Mg2Nb2O7 (C2/m) by DFT-PBEsol -> calculated Eg (direct) 3.498 eV
AuAgCl6 (P312), +2.25% shear strain between [0001] and [1-100] by SCAN+rVV10 -> calculated band gap 0.29 eV
V2Fe (P-3m1), at 2.5 GPa by HSEsol -> average volume per atom 11.4 Å^3/atom
Li2Mg2SbAs (P4mm) by DFT-PBEsol -> average volume per atom 21.8 Å^3/atom
Li2TeBr6 (P-31m) by MACE-MPA-0+D3(BJ) (machine-learned potential) -> average volume per atom 27.3 Å^3/atom
RbYTe2 (R3m) by DFT-PBEsol (remark: doubtful) -> hole conductivity effective mass (directional harmonic mean) 0.395 m_0
Sr4Se2BrCl3 (Cm) by DFT-PBEsol (remark: without LO-TO splitting) -> highest phonon wavenumber at q = 0 (without LO–TO splitting) 193 cm⁻¹
CuSiNS (P63mc) by DFT (r2SCAN) -> ρ 2.930 g/cm^3, average distance from each atom to its closest neighbor 1.751 Å, unit-cell parameter a 3.807 Å, c lattice constant 12.44 Å, first-shell ⟨d⟩ at the Si site 1.558 Å
MoRh2 (Cmcm), in the MoPd2 lattice by SCAN -> electronic DOS in a window of about ±0.2 eV centered on the Fermi energy 0.886 states/eV per atom
Sc3MoRu4 (P4/mmm) by SevenNet-0 (machine-learned potential) -> lowest zone-center optical phonon frequency (negative if imaginary) 53.63 cm⁻¹
γ′-trinickel aluminide (Pm-3m) by DFT (LDA) (remark: doubtful: the smearing may have much effect on the result) -> magnetization M 0.00 μB/atom [experiment: net moment 0.0563 μB/atom (at a low temperature)]
Ga4NAs2Sb (I-42m) by hybrid DFT (HSE06) -> electron band mass 0.07 m_0
Al2Si2O7 (C2/m) by r2SCAN-L -> average volume per atom 9.8 Å^3/atom
thallium bismuth disulfide (R-3m) by DFT (r2SCAN) -> lowest zone-center optical phonon frequency (negative if imaginary) 39.18 cm⁻¹
CaGe4O9 (C2), (010) plane strained biaxially by +1%, remaining dimensions unchanged by HSE06+BSE -> n at 589 nm including e–h interaction 1.881
YScIn2N4 (I4/mmm), at 16 GPa by PET-OMat-S+D3(BJ) (machine-learned potential) -> average volume per atom 11.9 Å^3/atom
γ-indium(II) selenide (R3m), (0001) plane strained biaxially by +2.4%, remaining dimensions unchanged by r2SCANh -> calculated Eg (direct) 0.861 eV [experiment: unstrained InSe (rhombohedral, R3m): smallest direct gap 1.35 eV]
Sc2ZrGaC (P4/mmm) by DFT (LDA) -> average volume per atom 16.9 Å^3/atom
CaMgPb (Pnma) by hybrid DFT (HSE06) -> calculated band gap 0.00 eV
Mo4AlC2As (P-6m2) by HISS+SOC -> calculated band gap 0.00 eV
carborundum (Imm2), (100)-plane biaxial strain: +0.8% by GLLB-SC -> calculated band gap 1.12 eV [experiment: unstrained SiC (2H, P63mc): band gap 3.33 eV (indirect, exciton gap)]
LiBa4CuC2O10 (I-42m) by DFT-PBEsol (remark: without LO-TO splitting) -> highest phonon wavenumber at q = 0 (without LO–TO splitting) 1443 cm⁻¹
antiperovskite Ca3NSb, at 3 GPa by AM05 -> calculated Eg (direct) 0.205 eV
AgNi2Co3 (P4/mmm) by hybrid DFT (HSE06) -> electronic DOS in a window of about ±0.2 eV centered on the Fermi energy 0.367 states/eV per atom, electron spin polarization in an energy window around EF -48.06 %, largest single-site spin moment (m_max) 2.247 Bohr magnetons